Simulation summary

Task: estimate the r2SCAN+D4 result for 9R-RuBaO3 (space group No. 166) (remark: without LO-TO splitting).
Answer: highest zone-center phonon 642 cm⁻¹
Experimentally, it has a highest zone-centre phonon of 625 cm⁻¹ (9-layer polytype, single crystal, 300 K, Raman scattering).

Q: What does optB86b-vdW give for γ-CuI (space group No. 216) (remark: without LO-TO splitting)?
A: The highest zone-center phonon is 132 cm⁻¹.
Experiment gives it a highest zone-centre phonon of 126 cm⁻¹ (300 K, inelastic neutron scattering).

Task: estimate the revPBE result for chalcopyrite GaCuS2 (remark: without LO-TO splitting).
Answer: highest zone-center phonon 330 cm⁻¹
Experiment gives it a highest zone-centre phonon of 372 cm⁻¹ (chalcopyrite, Raman spectroscopy).

Q: What does LAK give for CsCl-type TlI (space group No. 221) (remark: without LO-TO splitting)?
A: The highest zone-center phonon is 22 cm⁻¹.
Measurements on TlI (Pm-3m) find a zone-centre TO phonon of 53 cm⁻¹ (CsCl type, infrared absorption).

Task: estimate the LDA result for rock-salt RbF (space group Fm-3m) (remark: without LO-TO splitting).
Answer: highest zone-center phonon 172 cm⁻¹
Measurements on it find a highest zone-centre phonon of 156 cm⁻¹ (far-infrared reflection).

Task: estimate the optB88-vdW result for alpha-MoO3 (space group No. 62) (remark: without LO-TO splitting).
Answer: highest zone-center phonon 1012 cm⁻¹
In experiments on MoO3 (Pnma), the highest zone-centre phonon is 995 cm⁻¹ (α, orthorhombic, powder, Raman-active modes only, Raman scattering).

Q: What does vdW-DF3-opt2 give for cubic AlN (space group No. 216) (remark: without LO-TO splitting)?
A: The highest zone-center phonon is 650 cm⁻¹.
When AlN (F-43m) is measured, the highest zone-centre phonon is 646 cm⁻¹ (film, infrared spectroscopic ellipsometry).

Task: estimate the PBEsol result for calomel (HgCl) (remark: without LO-TO splitting).
Answer: highest zone-center phonon 270 cm⁻¹
When it is measured, the highest zone-centre phonon is 270 cm⁻¹ (A1g symmetric Hg-Cl stretch, Raman).

Task: estimate the r2SCAN+D3 result for rock-salt CaS (space group No. 225) (remark: without LO-TO splitting).
Answer: highest zone-center phonon 237 cm⁻¹
When it is measured, the highest zone-centre phonon is 229 cm⁻¹ (single crystal, infrared reflection).

Task: estimate the revPBE+D3 result for brucite MgO2H2 (space group No. 164) (remark: without LO-TO splitting).
Answer: highest zone-center phonon 3745 cm⁻¹
Experimentally, MgO2H2 (P-3m1) has a highest zone-centre phonon of 3698 cm⁻¹ (brucite, A2u O-H stretching mode, IR-active).

Q: What does LDA give for perovskite MgKF3 (space group No. 221) (remark: without LO-TO splitting)?
A: The highest zone-center phonon is 513 cm⁻¹.
As measured, it has a highest zone-centre phonon of 456.7 cm⁻¹ (single crystal, infrared reflectivity at room temperature).

Task: estimate the PBEsol result for B1 YbTe (remark: without LO-TO splitting).
Answer: highest zone-center phonon 125 cm⁻¹
As measured, it has a zone-centre TO phonon of 98 cm⁻¹ (IR).

Q: What does SCAN give for zinc-blende ZnS (space group No. 216) (remark: without LO-TO splitting)?
A: The highest zone-center phonon is 272 cm⁻¹.
Experimentally, it has a highest zone-centre phonon of 277.5 cm⁻¹ (16 K, Raman scattering).

Task: estimate the B3LYP result for Sn4As3 (space group No. 166) (remark: without LO-TO splitting).
Answer: highest zone-center phonon 175 cm⁻¹
In the lab, Sn4As3 (R3m) shows a highest zone-centre phonon of 178 cm⁻¹ (single crystal, polarized Raman).

Task: estimate the revTPSS result for orthorhombic perovskite GaNdO3 (remark: without LO-TO splitting).
Answer: highest zone-center phonon 678 cm⁻¹

Task: estimate the revPBE result for roquesite (InCuS2) (remark: without LO-TO splitting).
Answer: highest zone-center phonon 291 cm⁻¹
As measured, it has a highest zone-centre phonon of 328 cm⁻¹ (infrared spectroscopy).

Q: What does optB88-vdW give for anatase (TiO2) (remark: without LO-TO splitting)?
A: The highest zone-center phonon is 611 cm⁻¹.
Measurements on TiO2 (I41/amd) find a highest zone-centre phonon of 639 cm⁻¹ (anatase, powder, Raman).

Q: What does PBE give for B2 CsBr (remark: without LO-TO splitting)?
A: The highest zone-center phonon is 55 cm⁻¹.
Experimentally, it has a highest zone-centre phonon of 76.39 cm⁻¹ (measured phonon dispersion).

Task: estimate the r2SCAN-L result for rock-salt SrS (space group Fm-3m) (remark: without LO-TO splitting).
Answer: highest zone-center phonon 188 cm⁻¹
In the lab, it shows a zone-centre TO phonon of 185 cm⁻¹.

Task: estimate the PBE0 result for bromargyrite (AgBr) (remark: without LO-TO splitting).
Answer: highest zone-center phonon 69 cm⁻¹
Measurements on it find a highest zone-centre phonon of 79 cm⁻¹ (290 K, far-infrared reflection).

Q: What does PBE give for rock-salt PbTe (remark: without LO-TO splitting)?
A: The highest zone-center phonon is 24 cm⁻¹.
As measured, it has a highest zone-centre phonon of 31.69 cm⁻¹ (300 K, zone-centre TO phonon).

Q: What does AM05 give for CdSiP2 chalcopyrite (remark: without LO-TO splitting)?
A: The highest zone-center phonon is 474 cm⁻¹.

Q: What does r²SCAN give for strontium hexaferrite (Fe12SrO19) (remark: without LO-TO splitting)?
A: The highest zone-center phonon is 700 cm⁻¹.
When Fe12SrO19 (hexagonal M-type hexaferrite, P63/mmc) is measured, the highest zone-centre phonon is 734 cm⁻¹ (film, 300 K, Raman).

Task: estimate the revPBE+D3 result for V4KO10 (space group No. 63) (remark: without LO-TO splitting).
Answer: highest zone-center phonon 1045 cm⁻¹

Q: What does MS2 give for HfCs2F6 (space group No. 164) (remark: without LO-TO splitting)?
A: The highest zone-center phonon is 589 cm⁻¹.

Q: What does revTPSS give for AlB2-type MgB2 (remark: without LO-TO splitting)?
A: The highest zone-center phonon is 687 cm⁻¹.

Task: estimate the r2SCAN0 result for delafossite CuInO2 (space group R-3m) (remark: without LO-TO splitting).
Answer: highest zone-center phonon 700 cm⁻¹
In the lab, it shows a highest zone-centre phonon of 678 cm⁻¹ (3-layer polytype, powder, Raman).

Q: What does PET-OMAD, harmonic, on a structure that the potential relaxed and DFT didn't give for zinc-blende GaSb (remark: without LO-TO splitting)?
A: The highest zone-center phonon is 214 cm⁻¹.
As measured, GaSb (F-43m) has a highest zone-centre phonon of 226 cm⁻¹ (by Raman scattering, on a bulk sample).

Task: estimate the r2SCAN+D4 result for Ta4AlC3 (space group P63/mmc) (remark: without LO-TO splitting).
Answer: highest zone-center phonon 718 cm⁻¹
In experiments on it, the highest zone-centre phonon is 685 cm⁻¹ (α, highest Raman-active mode, E1g, Raman spectroscopy).

Task: estimate the BLYP result for SrBi2Nb2O9 (space group Cmc21) (remark: without LO-TO splitting).
Answer: highest zone-center phonon 819 cm⁻¹

Task: estimate the LAK result for rock-salt YbS (space group No. 225) (remark: without LO-TO splitting).
Answer: highest zone-center phonon 212 cm⁻¹
When it is measured, the zone-centre TO phonon is 203 cm⁻¹ (77 K, IR).

Q: What does LAK give for mohite (SnCu2S3) (remark: without LO-TO splitting)?
A: The highest zone-center phonon is 348 cm⁻¹.